dyscrasite (Ag₃Sb) (Pmm2, orthorhombic)
functional: PET-OMAD-S (machine-learned potential)
V/N: 19 A^3/atom
lab value: volume = 18.93 Å³/atom (diffraction)

NbCrAlC (P-6m2)
functional: PET-OMat-S (machine-learned potential)
V/N: 13 A^3/atom

Al₃BN₄ (P-43m, cubic)
functional: PET-OMat-S (machine-learned potential)
V/N: 9 A^3/atom

InGa₂AlO₆ (R3, rhombohedral)
functional: SevenNet-l3i5 (machine-learned potential)
V/N: 10 A^3/atom

ZrTi₃B₈ (P6/mmm, hexagonal)
functional: DFT (PBEsol)
V/N: 9 A^3/atom

InGaAs₂ (P3m1, trigonal)
functional: r2SCAN+rVV10
V/N: 25 A^3/atom

SnGe₂Si₂₁ (Cmm2, orthorhombic)
functional: GFN1-xTB (tight binding)
V/N: 24 A^3/atom

YTaO₄ (P2₁, monoclinic)
functional: MACE-MPA-0 (machine-learned potential)
V/N: 12 A^3/atom
lab value: YTaO4 (P2/c): volume = 12.21 Å³/atom (diffraction)

Cr₄MnVO₈ (F-43m, cubic)
functional: DFT (PBEsol)
remark: not the ground state
V/N: 10 A^3/atom

Al₅GaN₆ (P31m, trigonal)
functional: DFT (PBEsol)
V/N: 11 A^3/atom

Cd₂Mg₈S₈TeSe (Pm, monoclinic)
functional: DFT (PBEsol)
V/N: 24 A^3/atom

In₂Al₈P₅As₅ (Cm, monoclinic)
functional: DFT (PBEsol)
V/N: 23 A^3/atom

Hf₃ZrN₄ (Pm-3m, cubic)
functional: DFT (PBEsol)
V/N: 11 A^3/atom

InGa₃Al₂P₂As₄ (P1, triclinic)
functional: PET-MAD-S 1.6 (machine-learned potential)
V/N: 23 A^3/atom

TiNbGeSi₃ (C222, orthorhombic)
functional: r2SCAN+D3(BJ)-ATM
V/N: 15 A^3/atom

zinc-blende SnC (F-43m)
functional: PBEsol+D3(BJ)
V/N: 16 A^3/atom